LiNbO3-type ZnSnO3 (R3c), +1% uniaxial strain along [11-20]
functional: rigid-ion Morse (force field)
volume: 11.1 Å3/atom

hexagonal Na2SeO (P-6m2, #187), external pressure of 10 GPa
functional: BLYP
volume: 16.3 Å3/atom

LiF2H (R-3m)
functional: revPBE+D3(BJ)
volume: 8.7 Å3/atom

tetragonal GeSi3 (P-4m2, #115)
functional: PET-OMat-S (machine-learned potential)
volume: 21.1 Å3/atom

orthorhombic Ti2ZrBa3O9 (Pmm2, #25)
functional: PBE
volume: 14.0 Å3/atom

monoclinic SnMg2GeN4 (Pc, #7), uniaxially strained by -1% along [001]
functional: PBEsol
volume: 12.8 Å3/atom

rock-salt AgF (Fm-3m)
functional: PET-MAD-S 1.6 (machine-learned potential)
volume: 14.9 Å3/atom
experiment: volume = 14.89 Å³/atom (diffraction)

gamma-titanium aluminide, biaxial ε∥ = +1.2%, (100) plane
functional: LDA
volume: 15.4 Å3/atom

hexagonal ZnW6SiSe6 (P-6, #174), uniaxially strained by +2.25% along [0001]
functional: GFN1-xTB (tight binding)
volume: 20.0 Å3/atom

rhombohedral TiSi3O8 (R3m, #160), external pressure of 1.5 GPa
functional: PET-OMat-S (machine-learned potential)
volume: 18.8 Å3/atom

orthorhombic gallium tantalate (Pmc2_1, #26)
functional: MACE-MPA-0 (machine-learned potential)
volume: 12.6 Å3/atom

rhombohedral GaInAsSb (R3m, #160), biaxial ε∥ = +1%, (0001) plane
functional: PET-OMat-S (machine-learned potential)
volume: 30.6 Å3/atom

orthorhombic CrZrHfN3 (Imm2, #44), external pressure of 4 GPa
functional: PBEsol
remark: doubtful
volume: 10.5 Å3/atom

cubic Laves phase Zn2Hf
functional: PBEsol
volume: 15.8 Å3/atom
experiment: volume = 16.34 Å³/atom (diffraction)

rock-salt titanium mononitride (Fm-3m, #225)
functional: PBEsol
volume: 9.4 Å3/atom
experiment: volume = 9.51 Å³/atom (diffraction)

tetragonal FeBiO2S (P4mm, #99), uniaxially strained by +4.5% along [110]
functional: PBE
volume: 16.9 Å3/atom

beta-tin(IV) nitride (P6_3/m, #176), biaxial ε∥ = -3%, (0001) plane
functional: PBE
volume: 16.4 Å3/atom

rhombohedral YKS2 (R-3m, #166), external pressure of 2 GPa
functional: RPBE
volume: 26.1 Å3/atom
experiment: YKS2 (R-3m) at ambient pressure: volume = 25.54 Å³/atom (293 K, diffraction)

orthorhombic ScLiSTe (Pmm2, #25), biaxial ε∥ = -2%, (001) plane
functional: PET-OMat-S (machine-learned potential)
volume: 22.2 Å3/atom

orthorhombic PtIrW2 (Pmm2, #25), biaxial ε∥ = -2.25%, (100) plane
functional: optB88-vdW
volume: 15.0 Å3/atom

YSc2N3 (P-3m1)
functional: PBE
volume: 12.6 Å3/atom

tetragonal zirconium disilicide (I4/mmm, #139)
functional: PBE
volume: 16.5 Å3/atom
experiment: ZrSi2 (Cmcm): volume = 16.79 Å³/atom (diffraction)

GaAl6NAs6 (Cm)
functional: r2SCAN
volume: 20.5 Å3/atom

triclinic boron phosphate (P1, #1), biaxial ε∥ = -1%, (001) plane
functional: PET-MAD-S 1.6 (machine-learned potential)
volume: 9.8 Å3/atom
experiment: unstrained BPO4 (P3121): volume = 9.48 Å³/atom (diffraction)

MgZn2O3 (C2)
functional: SevenNet-l3i5 (machine-learned potential)
volume: 12.3 Å3/atom

hexagonal close-packed palladium
functional: PBEsol
volume: 14.6 Å3/atom
experiment: Pd (Fm-3m): volume = 14.71 Å³/atom (diffraction)

trigonal GaAlN2 (P3m1, #156)
functional: PBE
volume: 11.2 Å3/atom

B1 cadmium telluride, biaxial ε∥ = +0.5%, (001) plane
functional: PBE
volume: 28.9 Å3/atom
experiment: unstrained CdTe (F-43m): volume = 34.01 Å³/atom (diffraction)

Zn3InGaO6 (R3m), +2.4% biaxial strain in the (0001) plane
functional: PBEsol
volume: 12.1 Å3/atom

orthorhombic Sn8AuCu (C222, #21)
functional: LDA
volume: 23.4 Å3/atom

monoclinic HfGe2SiO8 (P2/m, #10)
functional: SevenNet-l3i5 (machine-learned potential)
volume: 10.0 Å3/atom

orthorhombic InCuAgNi (Pmmm, #47)
functional: AM05
volume: 14.5 Å3/atom